{"formula": "K2HfCl6 (potassium hexachlorohafnate)", "sg": "Fm-3m", "xc": "DFT-HSE06", "theoretical VBM–CBM gap [eV]": 5.33}
{"formula": "MgGa2N2", "sg": "R-3m", "xc": "DFT-HSE06", "theoretical VBM–CBM gap [eV]": 2.39}
{"formula": "Y2MgRuCl", "sg": "P4/nmm", "xc": "r2SCAN+rVV10", "theoretical VBM–CBM gap [eV]": 0.00}
{"formula": "Cs2RbKI4", "sg": "Pmm2", "xc": "G0W0 with spin-orbit coupling", "theoretical VBM–CBM gap [eV]": 5.91}
{"formula": "Zn4BeO5", "sg": "I-4", "xc": "DFT-HSE06", "theoretical VBM–CBM gap [eV]": 3.20}
{"formula": "LiTaOF4", "sg": "P4/n", "xc": "GW (G0W0@r2SCAN)", "theoretical VBM–CBM gap [eV]": 8.12}
{"formula": "CdSb2Br2", "sg": "R-3m", "case": "no spin", "xc": "rev-vdW-DF2", "theoretical VBM–CBM gap [eV]": 0.41}
{"formula": "Ba5Te4I6", "sg": "P4/n", "xc": "DFT-HSE06", "theoretical VBM–CBM gap [eV]": 1.04}
{"formula": "CaIn2Te4", "sg": "I-42m", "xc": "DFT-HSE06", "theoretical VBM–CBM gap [eV]": 1.53}
{"formula": "SrLaSn2As3", "sg": "R3m", "xc": "r2SCAN+rVV10", "theoretical VBM–CBM gap [eV]": 0.16}
{"formula": "Ba7PbCl16", "sg": "Pm", "xc": "DFT-HSE06", "theoretical VBM–CBM gap [eV]": 5.60}
{"formula": "CsCu2Cl3", "sg": "Cmcm", "xc": "DFT-HSE06", "theoretical VBM–CBM gap [eV]": 3.69, "expt.": "CsCu2Cl3 (Cmcm): optical gap = 4.33 eV (film, 90 K, optical absorption)"}
{"formula": "GaSbO3", "sg": "R3m", "xc": "r2SCAN+rVV10", "theoretical VBM–CBM gap [eV]": 3.43}
{"formula": "Ba3B2Se6", "sg": "R-3c", "xc": "DD-r2SCANH with spin-orbit coupling", "theoretical VBM–CBM gap [eV]": 3.97}
{"formula": "Cs2SnO2", "sg": "P212121", "xc": "DFT-HSE06", "theoretical VBM–CBM gap [eV]": 2.87}
{"formula": "InGa2Se3", "sg": "C2/m", "xc": "DFT-HSE06", "theoretical VBM–CBM gap [eV]": 1.38}